DFT results

Calculations on MoSSe (P-3m1) (-3% biaxial strain in the (0001) plane) with GFN1-xTB (tight binding) (remark: doubtful: it relaxed to a cell whose proportions differ from the given one's by over 8%) yield a calculated bandgap energy of 1.15 eV. Experiment gives MoSSe (P3m1) a band gap of 1.96 eV (film, 1 layer, 13 K, scanning tunnelling spectroscopy).